When ordered Ga₀.₅Al₀.₅Sb (space group C2/m, no. 12) is calculated with HISS, the calculated band gap E_g is 0.72 eV.

When AuIrHf₄ (space group P4/mmm, no. 123) (+3% strain along [001], no Poisson relaxation) is calculated with HSE06, the calculated band gap E_g is 0.00 eV.

We ran PBEsol on MoPdZn2 (space group P4/mmm) and found that its calculated band gap E_g is 0.00 eV.

We ran LDA on ordered VMo₀.₅W₀.₅ (space group Pmmm, no. 47) and found that its calculated band gap E_g is 0.00 eV.

We ran r2SCAN on Zr3Ga (space group Pm-3n) (on the lattice of Ti3Ga) and found that its calculated band gap E_g is 0.00 eV.

When Zn2HgAsI3 (space group Pm) (+0.8% biaxial strain in the (010) plane) is calculated with HSE06, the calculated band gap E_g is 1.57 eV.

We ran HSE06 on AuAsS₂ (space group P1̄, no. 2) and found that its calculated band gap E_g is 1.20 eV.

When HfSnO4 (space group Pmn21) is calculated with AM05, the calculated band gap E_g is 1.33 eV.

When ThCs₂Cl₄Br₂ (space group C2/m, no. 12) is calculated with LDA, the calculated band gap E_g is 4.30 eV.

When ScLu₃S₃O₄ (space group Amm2, no. 38) is calculated with HSE06, the calculated band gap E_g is 2.90 eV.

When Cu₄RhMo (space group F4̄3m, no. 216) is calculated with SOGGA, the calculated band gap E_g is 0.00 eV.

When Ga₂Zn₂Y (space group I4/mmm, no. 139) (pressure: 1.5 GPa) is calculated with r2SCAN+SOC, the calculated band gap E_g is 0.00 eV.

We ran optB88-vdW on ZnMnV (space group I4mm, no. 107) and found that its calculated band gap E_g is 0.00 eV.

When BaAuSn2Ge (space group I4mm) is calculated with LDA, the calculated band gap E_g is 0.00 eV.

When NiCuGe₄ (space group R3̄m, no. 166) is calculated with HISS (remark: doubtful: it relaxed to a cell whose proportions differ from the given one's by over 8%), the calculated band gap E_g is 0.00 eV.

When CuSrO₆I (space group P312, no. 149) is calculated with optB88-vdW+U, the calculated band gap E_g is 0.91 eV.

We ran PBEsol on HfRb₂IBr₅ (space group I4mm, no. 107) and found that its calculated band gap E_g is 2.61 eV.

When AgAlY₂ (space group Fm3̄m, no. 225) is calculated with HSE06, the calculated band gap E_g is 0.00 eV.

When CsKLiInCl6 (space group P3m1) is calculated with DD-RSH-CAM, the calculated band gap E_g is 7.22 eV.

We ran DD-r2SCANH on Cd₂MgSeTe₂ (space group Cm, no. 8) (pressure: 4 GPa) and found that its calculated band gap E_g is 2.51 eV.

When SnAg₂H₆ (space group Fm3̄m, no. 225) is calculated with AM05, the calculated band gap E_g is 0.00 eV.

We ran r2SCAN+rVV10 on hexagonal zirconium(II) oxide and found that its calculated band gap E_g is 0.00 eV.

When K₃OBr (space group Pm3̄m, no. 221) is calculated with HSE06@PBE, the calculated band gap E_g is 2.42 eV.

We ran HISS on chalcopyrite zinc tin antimonide and found that its calculated band gap E_g is 0.91 eV. Experimentally, it has a band gap of 0.4 eV.